With r2SCAN, we obtain for CoMn4Pt15 (P4/mmm) a shortest Co–Pt distance of 2.73 Å, a closest Pt–Pt contact distance of 2.73 Å and a shortest Mn–Pt distance of 2.76 Å. With r2SCAN, we obtain for CrPdPt2 (P4/mmm) a density of states at the Fermi level of 1.22 per eV per atom. With r2SCAN, we obtain for Ag3Ga2Mg2 (C2/m) an interband imaginary permittivity ε″ at 0.5 eV of 55, an interband imaginary permittivity ε″ at 0.75 eV of 38, an interband imaginary permittivity ε″ at 1 eV of 25, an interband imaginary permittivity ε″ at 1.25 eV of 24, an interband imaginary permittivity ε″ at 1.5 eV of 24 and an interband imaginary permittivity ε″ at 2 eV of 23. With r2SCAN, we obtain for InMg2Sc (Amm2) a ratio of absorption cross-section to particle volume for a small sphere suspended in water at wavelengths of 400 to 700 nm of 17 μm²/μm³ and a ratio of absorption cross-section to particle volume for a small sphere suspended in water at wavelengths of 700 to 1350 nm of 4.4 μm²/μm³. Calculations on FeMnO6Sr2 (Fm-3m) with r2SCAN+U yield a logarithmic volume derivative of the magnetic moment of 0.74 and a bulk modulus of 148 GPa. Calculations on Cr7Zr6 (C2/m) with r2SCAN yield a largest spin magnetic moment in an atom-centered sphere of 2.91 Bohr magnetons. Calculations on Nb2O12P3 (C2/c) with HSE06 yield a computed energy gap for one spin direction of 5.21 eV. Calculations on Ba4YCo3O12 (Cm) with r2SCAN+U yield an effective density of states at the valence band edge at 300 K of 2.4e+20 per cm³, a valence-band separation E_v1 − E_v2 within the VBM spin channel of 0.09 eV and an energy distance to the opposite-spin VBM of 0.23 eV. Calculations on NbPd9Ti2 (P4/mmm) with r2SCAN yield an atomic volume of 15.0 Å³/atom. With r2SCAN, we obtain for Hg2Sr (P6/mmm) an atomic volume of 28.6 Å³/atom. When it is measured, the volume is 27.13 Å³/atom (diffraction). Calculations on ordered Ba3PtBr1.5Cl0.5 (C2/m) with r2SCAN+rVV10 yield a Bader partial charge averaged over Ba sites of 1.24 e, a Bader partial charge averaged over Pt sites of -1.91 e, a Bader partial charge averaged over Br sites of -0.90 e and a Bader partial charge averaged over Cl sites of -0.92 e. With r2SCAN, we obtain for Zr3Rh2Pd (Cmmm) a (ρλ)_max (worst transport axis) of 10.3 ×10⁻¹⁶ Ω m². With r2SCAN, we obtain for Fe7Ga12 (P-1) a formation energy per atom of -0.06 eV atom⁻¹. With r2SCAN, we obtain for RuSn4 (I4/mmm) a L* value of 75, a redness (a*) of 2, a b* value of -4 and a C* (CIELAB color) of 4. With r2SCAN, we obtain for ZrRuSi (Pnma) (remark: metallic, and in good metals electrons carry most of the heat) a ratio of bulk to shear moduli (K/G) of 2.12, a speed of sound (longitudinal) of 6.44 km/s, a S-wave velocity V_S of 3.46 km/s, an average elastic wave velocity v_m of 3.87 km/s, a θ_Debye of 456 K and an amorphous limit of the lattice thermal conductivity of 1.2 W/m·K. Calculations on VCl3·6H2O (P2_1/c) with r2SCAN+U+rVV10 yield an average spin moment m_s per V site including the moments it induces of 2 Bohr magnetons.